Computed values

crystal, space group, system, theory, result, measured
MgPbF6, P4/mmm, P = 1.5 GPa, DFT-r2SCAN, lattice constant a 4.145 Å; lattice constant c 8.050 Å; density 4.147 g/cm³; mean distance to the nearest neighbour 2.041 Å; shortest distance from Pb to its first shell of neighbours 2.018 Å; longest distance from Pb to its first shell of neighbours 2.073 Å, -
willemite-II Si3N4, I-43d, -, DFT-PBE, lattice constant a 6.489 Å; density 3.409 g/cm³; mean distance to the nearest neighbour 1.756 Å; shortest distance from N to its first shell of neighbours 1.756 Å; longest distance from N to its first shell of neighbours 1.756 Å, "Si3N4 (phase not stated): density = 3.18 g/cm³ (ceramic, >99% pure)"
Y2Ti2O5S2, I4/mmm, P = 12 GPa, DFT-PBEsol, lattice constant a 3.677 Å; lattice constant c 22.08 Å; density 4.646 g/cm³; mean distance to the nearest neighbour 2.100 Å; shortest distance from O to its first shell of neighbours 1.770 Å; longest distance from O to its first shell of neighbours 1.897 Å, "Y2Ti2O5S2 (I4/mmm) at ambient pressure: a = 3.77, c = 22.806 Å (powder diffraction)"
CaZnO2, P-4m2, -, DFT-PBEsol, lattice constant a 3.819 Å; lattice constant c 3.539 Å; density 4.422 g/cm³; mean distance to the nearest neighbour 2.060 Å; shortest distance from O to its first shell of neighbours 2.000 Å; longest distance from O to its first shell of neighbours 2.243 Å, -
Hf3CrC2N2, P4mm, ε_biax = +1% in the (001) plane, DFT-PBE, lattice constant a 3.251 Å; lattice constant c 8.943 Å; density 11.24 g/cm³; mean distance to the nearest neighbour 2.167 Å; shortest distance from C to its first shell of neighbours 2.092 Å; longest distance from C to its first shell of neighbours 2.393 Å, -
chalcopyrite CuGaSe2, -, ε_biax = +0.8% in the (001) plane, DFT-PBEsol, lattice constant a 5.635 Å; lattice constant c 11.01 Å; density 5.535 g/cm³; mean distance to the nearest neighbour 2.408 Å; shortest distance from Se to its first shell of neighbours 2.394 Å; longest distance from Se to its first shell of neighbours 2.448 Å, "unstrained CuGaSe2 (chalcopyrite, I-42d): a = 5.618, c = 11.01 Å (298 K), density = 5.56 g/cm³"
GaAl4P5, Imm2, P = 1 GPa, DFT-PBEsol, lattice constant a 3.852 Å; lattice constant b 19.25 Å; lattice constant c 5.440 Å; density 2.737 g/cm³; mean distance to the nearest neighbour 2.356 Å; shortest distance from Ga to its first shell of neighbours 2.352 Å, -
MoSnSi, P3212, ε_biax = -1% in the (0001) plane, DFT-PBEsol, lattice constant a 4.856 Å; lattice constant c 7.050 Å; density 8.399 g/cm³; mean distance to the nearest neighbour 2.724 Å; shortest distance from Mo to its first shell of neighbours 2.714 Å; longest distance from Mo to its first shell of neighbours 2.862 Å, -
In3AlP2As2, Cm, -, DFT-PBEsol, lattice constant a 13.74 Å; lattice constant b 4.146 Å; lattice constant c 7.197 Å; density 4.797 g/cm³; mean distance to the nearest neighbour 2.485 Å; β of the conventional cell 100.1 °, -
rutile HfO2, -, ε_biax = -1.5% in the (001) plane, DFT-PBE, lattice constant a 4.803 Å; lattice constant c 3.272 Å; density 9.263 g/cm³; mean distance to the nearest neighbour 2.078 Å; shortest distance from O to its first shell of neighbours 2.078 Å; longest distance from O to its first shell of neighbours 2.101 Å, unstrained HfO2 (phase not stated): density = 10.108 g/cm³ (X-ray diffraction)
BaAu5, P6/mmm, +3% uniaxial strain along [1-100], DFT-r2SCAN, lattice constant a 5.935 Å; density 13.88 g/cm³; mean distance to the nearest neighbour 2.904 Å; shortest distance from Au to its first shell of neighbours 2.812 Å; longest distance from Au to its first shell of neighbours 2.968 Å; mean transverse strain -1.203 %, "unstrained BaAu5 (CaZn5 type, P6/mmm): a = 5.69, c = 4.54 Å"
Mo3WS8, Imm2, -2% biaxial strain in the (010) plane, r2SCAN+D3(BJ), lattice constant a 3.106 Å; lattice constant b 24.87 Å; lattice constant c 5.380 Å; density 5.820 g/cm³; mean distance to the nearest neighbour 2.387 Å; shortest distance from S to its first shell of neighbours 2.385 Å, -